DFT results

Task: estimate the GW (G0W0@PBE) result for tetragonal InAl2P2Sb (space group I-4m2).
Answer: calculated band gap 1.60 eV

Q: What does PBEsol0 give for tetragonal AlBN2 (space group P-4m2)?
A: The calculated band gap is 4.99 eV.

Q: What does mBJ give for zinc-blende ZnSe (space group F-43m) (+2.25% biaxial strain in the (001) plane, other dimensions held)?
A: The calculated band gap is 2.64 eV.
When unstrained ZnSe (sphalerite, F-43m) is measured, the band gap is 2.58 eV (at Γ).

Q: What does DFT-LDA give for cubic Ti (space group Fm-3m) (at 8 GPa)?
A: The calculated band gap is 0.00 eV.
In the lab, Ti (P63/mmc) at ambient pressure shows a band gap of 0 eV (a metal, no gap).

Task: estimate the GW (G0W0@PBE) result for trigonal AlBP2 (space group P3m1) (+1% biaxial strain in the (11-20) plane).
Answer: calculated band gap 1.00 eV

Q: What does HSE06@PBE give for rock-salt MgS (space group Fm-3m) (+1% uniaxial strain along [001])?
A: The calculated band gap is 3.83 eV.

Q: What does HSE give for trigonal GaAlNAs (space group P3m1)?
A: The calculated band gap is 0.00 eV.

Task: estimate the HSE result for rhombohedral Al2PSb (space group R3m).
Answer: calculated band gap 1.10 eV

Q: What does GW (G0W0@PBE) give for rhombohedral RbICl2 (space group R-3m)?
A: The calculated band gap is 4.34 eV.

Q: What does GGA-PBEsol give for hexagonal MoZr3N4 (space group P-6m2) (on the lattice of HfZr3N4)?
A: The calculated band gap is 0.00 eV.

Q: What does mBJ give for rhombohedral NaInO2 (space group R-3m) (-0.5% uniaxial strain along [0001])?
A: The calculated band gap is 4.28 eV.
Experimentally, unstrained NaInO2 (rhombohedral delafossite, R-3m) has a band gap of 3.9 eV (powder, diffuse reflectance spectroscopy).

Q: What does GGA-PBEsol give for fcc Pt (+3% biaxial strain in the (001) plane, other dimensions held)?
A: The calculated band gap is 0.00 eV.
When unstrained Pt (Fm-3m) is measured, the band gap is 0 eV (a metal, no gap).

Task: estimate the GW (G0W0@PBE) result for trigonal YAlN2 (space group P3m1).
Answer: calculated band gap 2.70 eV

Q: What does GLLB-SC give for tetragonal CdZn2S2Se (space group I-4m2)?
A: The calculated band gap is 2.54 eV.

Q: What does SCAN give for rhombohedral AlBNAs (space group R3m) (-3% uniaxial strain along [0001], other dimensions held)?
A: The calculated band gap is 0.72 eV.

Q: What does GGA-PBEsol give for tetragonal AlBAs2 (space group P-4m2) (-1% biaxial strain in the (001) plane)?
A: The calculated band gap is 0.43 eV.

Q: What does PW91 give for rock-salt BaTe (space group Fm-3m)?
A: The calculated band gap is 1.64 eV.

Q: What does r²SCAN give for zinc-blende AlP (space group F-43m) (+1% uniaxial strain along [111])?
A: The calculated band gap is 1.90 eV.
In the lab, unstrained AlP (cubic, F-43m) shows a band gap of 2.42 eV.

Task: estimate the HSE06@PBE result for GeSi3 (space group R3m).
Answer: calculated band gap 1.05 eV

Q: What does HSE give for Ca3Bi2 (space group P-3m1)?
A: The calculated band gap is 0.81 eV.

Q: What does r²SCAN give for rhombohedral CaCN2 (space group R-3m) (at 10 GPa)?
A: The calculated band gap is 4.15 eV.

Task: estimate the r2SCAN0 result for orthorhombic SnSi3 (space group Fmm2).
Answer: calculated band gap 1.39 eV

Q: What does DFT-LDA give for tetragonal PbTiS3 (space group P4mm) (remark: doubtful: the gap is so narrow that the bands may be crossed or inverted)?
A: The calculated band gap is 0.02 eV.

Q: What does HSE give for tetragonal MgHgS2 (space group P-4m2)?
A: The calculated band gap is 2.10 eV.